First-principles data

DFT (r2SCAN) gives bcc Rb an atomic volume of 94.7 A^3/atom. Experiment gives it a volume of 88.56 Å³/atom (90 K, diffraction).

PET-OMat-S (machine-learned potential) gives InAlP2 (P-4m2) (-2.4% uniaxial strain parallel to [100]) an atomic volume of 23.2 A^3/atom.

DFT (r2SCAN) gives Be (P63/mmc) an atomic volume of 7.9 A^3/atom. Measurements on it find a volume of 8.11 Å³/atom (diffraction).

WC gives B2 LaMg (Pm-3m) an atomic volume of 30.0 A^3/atom. In experiments on it, the volume is 31.05 Å³/atom (diffraction).

DFT (LDA) gives Ta2WRu (P4/mmm) an atomic volume of 15.7 A^3/atom.

rev-vdW-DF2 gives A15 Nb3Sn (Pm-3n) an atomic volume of 18.9 A^3/atom. In the lab, Nb3Sn (Pm-3n) shows a volume of 18.42 Å³/atom (diffraction).

DFT (PBEsol) gives cubic SrF2 (Fm-3m) an atomic volume of 16.0 A^3/atom. As measured, it has a volume of 16.26 Å³/atom (diffraction).

PET-OMAD-S (machine-learned potential) predicts that bcc K has an atomic volume of 70.5 A^3/atom. Measurements on it find a volume of 71.77 Å³/atom (66 K, diffraction).